formula & space group & method & result & measured \\
\hline
In$_2$SbP & I$\bar{4}$2d, tetragonal & AMSET (on r²SCAN's bands) & electron drift mobility in the PV cell 8920.2 cm² V⁻¹ s⁻¹; μ$_p$ in the cell 306.3 cm² V⁻¹ s⁻¹ & - \\
Co$_4$Pt & I4/m, tetragonal & r²SCAN & compression modulus 206 GPa & - \\
filled skutterudite LaFe$_4$As$_{12}$ & - & r²SCAN & calculated bandgap energy 0.00 eV & band gap = 0 eV (a metal, no gap) \\
FeCo4 & I4/m & r²SCAN & highest magnetic moment on any atom 3.00 μ_B; saturation magnetic polarisation J$_s$ 2.21 T; Fermi-level spin polarization magnitude 64 %; magnetic energy difference ΔE = E$_{other}$ − E$_{FM}$ (lowest-energy other order) 197 meV per magnetic atom & Fe0.2Co0.8 (alloy): saturation moment per atom = 1.95 μB \\
SrSiN$_2$ & P2$_1$/c, monoclinic & r²SCAN & atomic volume 13.8 A^3/atom & volume = 13.71 Å³/atom (150 K, diffraction) \\
DyNiGe & Pnma & r²SCAN & density 9.31 g cm⁻³; decomposition energy (negative if stable) -38 meV per atom; D(E$_F$) 0.55 per eV per atom & - \\
La2MgTiO6 & P21/c & r²SCAN & density 6.06 g cm⁻³; decomposition energy (negative if stable) -29 meV per atom; cohesive energy E$_c$ 6.70 eV per atom & - \\
MgSbF$_5$ & P2$_1$/c, monoclinic & HSE06 & calculated E$_g$^dir 5.60 eV; calculated band gap with SOC 5.56 eV & - \\